First-principles data

| crystal | space group | system | method | remark | result | experiment |
|---|---|---|---|---|---|---|
| KRbAuBr₃F | Pm | - | r2SCAN meta-GGA | - | theoretical band gap 0.0 eV | - |
| Li2CuBiS4 | I-42m | - | PET-MAD-S 1.6 (machine-learned potential) | - | volume 21 Å³/atom | - |
| BaSrAl₄O₈ | P3̄1m | - | rMS-RPBEl | - | formation energy -3.0 eV/atom | - |
| Cs2KNb3O9 | P3m1 | - | DFT (PBEsol) | - | mean electron effective mass 1.40 m_e | - |
| Tl2ZrBr6 | C2/m | - | DFT (PBEsol) | - | mean electron effective mass 1.38 m_e | - |
| TiIrRh₂ | P4/mmm | - | rev-vdW-DF2 | - | density of states within about 0.4 eV of the Fermi level 0.835 states/eV per atom | - |
| 1T-palladium diselenide | - | - | HSE06+D3(BJ) | - | theoretical band gap 0.0 eV | PdSe2 (layered pentagonal, Pbca): band gap 0.5 eV (optical transmission and reflection) |
| Ga₂TaNbO₈ | Cm | - | SevenNet-0+D3(BJ) (machine-learned potential) | - | bulk modulus 170 GPa | - |
| La₃HF₂Cl₆ | Cm | - | BLYP+D3 | - | theoretical band gap 3.7 eV | - |
| InGa₃P₃Sb | P3m1 | +1.6% biaxial strain in the (11-20) plane | HSE06 hybrid DFT | - | theoretical band gap 0.2 eV | - |
| Y3BiS4Se2 | Pm | - | HSE06+D3(BJ) | - | shear modulus (Hill average) 22.31 GPa; Young's modulus (Hill average) 56.87 GPa; highest zone-centre vibration of the computed cell 305.0 cm⁻¹; energy of mixing from Bi2S2Se and Y2S2Se in the R-3m structure 0.495 meV/atom; Poisson's ratio (Hill average) 0.275 | - |
| CrB-type vanadium monoboride | - | -2.4% uniaxial strain along [010] | AM05 | without LO-TO splitting | highest zone-center phonon frequency 815 cm-1 | - |
| Mg₄SnSSe₄ | R3m | - | HSE06 hybrid DFT | - | theoretical smallest direct gap 2.047 eV; hole mass (harmonic mean over directions) 0.662 m_e | - |
| rutile VO2 | P42/mnm | +2% uniaxial strain along [110], other dimensions held | r2SCAN meta-GGA | without LO-TO splitting | highest zone-center phonon frequency 618 cm-1 | unstrained VO2 (low-temperature phase, P21/c): highest zone-centre phonon 710 cm⁻¹ (infrared-active, E perpendicular to a_m, infrared spectroscopy) |
| L12 Pt₃Al | - | +0.8% biaxial strain in the (110) plane | DFT-LDA | - | volume 14 Å³/atom | - |
| CuAl2-type In₂Cu | - | +4.5% shear strain between [001] and [100] | HSE06 hybrid DFT | without LO-TO splitting | highest zone-center phonon frequency 168 cm-1 | - |
| InGaAsSb | I2₁2₁2₁ | - | HSE06 hybrid DFT | - | theoretical band gap 0.3 eV | - |
| gamma-H₄NI | - | - | DFT-LDA | - | theoretical band gap 4.0 eV | - |
| SrBiS₂Cl | C2/m | - | HSE06 hybrid DFT | - | theoretical smallest direct gap 2.797 eV | - |
| Al6P5As | P-4m2 | +1.6% uniaxial strain along [001], other dimensions held | SOGGA11 | - | energy relative to the unstrained cell 1.904 meV/atom; uniaxial stress, positive in tension 1.911 GPa | - |
| Na2MoO2S2 | C2/c | - | DFT (PBEsol) | doubtful: it relaxed to a cell whose proportions differ from the given one's by over 8% | volume 20 Å³/atom | - |
| La₂PtO₂ | I4/mmm | - | DFT (PBEsol) | - | lowest optical phonon at the zone centre (negative if imaginary) 42.70 cm⁻¹ | - |
| V₃W₅ | Im3̄m | - | PET-OMat-S (machine-learned potential) | - | formation energy -0.1 eV/atom | - |
| Co₃Ni₅ | P2/m | - | DFT (PBEsol) | - | volume 10 Å³/atom | - |
| Ti3Ir | Cmcm | - | HSE06 hybrid DFT | - | theoretical band gap 0.0 eV | Ti3Ir (Pm-3n): band gap 0 eV (a metal, no gap) |
| Zr₅Zn | P6̄2m | +2.25% shear strain between [1-100] and [11-20] | HISS | - | theoretical band gap 0.0 eV | - |
| Cs₂CaCd₂S₄ | C2/m | - | DFT (PBEsol) | - | theoretical band gap 2.0 eV | - |
| Sr₂ZnAsSb | P2₁/m | - | DFT-LDA | - | volume 29 Å³/atom | - |
| Ba₆HfO₈ | Fm3̄m | at 1 GPa | DFT (PBEsol) | without LO-TO splitting | highest zone-center phonon frequency 552 cm-1 | - |
| Hf₂TaVS₄Se₄ | C2/m | - | vdW-DF | doubtful: it includes the strain energy of another functional's geometry | formation energy -1.2 eV/atom | - |
| Ta₂PtAl₃ | R3̄m | on the lattice of Ta2CoAl3 | r2SCAN meta-GGA | - | resistivity times mean free path, ρλ (along c) 14.29 10⁻¹⁶ Ω m² | - |
| CoCu₂In₂ | P3m1 | at 16 GPa | DFT-LDA | - | net magnetic moment 0.0 μB/atom | - |